Computed values

According to r2SCAN, ThZrO₄ in R3̄m, rhombohedral has a calculated energy band gap of 4.20 eV. At the DFT code (PBEsol) level, Si: the Si(001) surface with 1 Si and 4 H added, structure 7193f3 shows an energy relative to the starting structure of -1.55 eV. At the r2SCAN+rVV10 level, Hf2Bi in P4/nmm shows a calculated density of 13.09 g/cm3, a formation energy with respect to competing phases of 105 meV/atom, a cohesion energy of 5.44 eV/atom and a DOS(E_F) of 0.78 per eV per atom. At the HSE (33% exact exchange) defect energies in mass action level, 10^20 cm⁻³ Be-doped GaAs from growth at 900 °C and anion share 0.65 (remark: in holes, at the solubility limit) shows a doping limit in cm⁻³ (log10) of 20.01. At the r2SCAN level, Y5Sn3 in P63/mcm (no spin) shows a volume per atom of 28.6 Å³/atom. Measurements on Y5Sn3 (P63/mcm) find a volume of 28.03 Å³/atom (diffraction). According to r2SCAN+rVV10, TeClF₅ in P1, triclinic has a volume per atom of 16.9 Å³/atom. At the VASP (PBEsol, Makov-Payne) level, a 4-fold vacancy next to a single Sn atom in polar HfO₂ (Δμ(O) = −2 eV) shows a trap depth of the first electron of 2.33 eV, an optical trap depth E_opt for the first electron of 3.61 eV and an effective U of -0.445 eV. According to r2SCAN, orthorhombic Mo₂C has a volume per atom of 12.4 Å³/atom. According to HSE06, SrTaSbO₆ in P312, trigonal has a calculated energy band gap of 4.72 eV. According to r2SCAN+rVV10, LiLaBi in P63/mmc has a calculated energy band gap of 0.00 eV. According to r2SCAN, LuCu₂ScO₄ in P3̄m1, trigonal has a net magnetic moment μ of 0.00 μB/atom. At the r2SCAN level, LaNi₄Cd in Cmmm, orthorhombic shows a heat of formation of -0.20 eV/atom. At the r2SCAN+rVV10 level, TlSc2InSe4 in R-3m (no spin) shows a volume per atom of 25.6 Å³/atom. At the the study of a defect in HSE06 (on r2SCAN's structures) level, a hydrogen interstitial in RbLaV₂O₇ in P6₃/mmc, hexagonal shows an interstitial H donor level below the CBM (HSE06) of 1.63 eV and a depth of the deepest CTL from the closest band edge (HSE06 hybrid functional) of 1.63 eV. According to r2SCAN, Li2Lu2Cu2P3 in P-3m1 has a heat of formation of -0.94 eV/atom. At the r2SCAN, with faces that PET-OMat relaxed and DFT didn't level, dolomite-type BaTi(BO₃)₂ in R3̄, rhombohedral (face: (0 0 1)) shows a formation energy ΔE_f of a 5 nm nanocrystal, based on slabs optimized with a machine-learning force field alone of -3.001 eV/atom.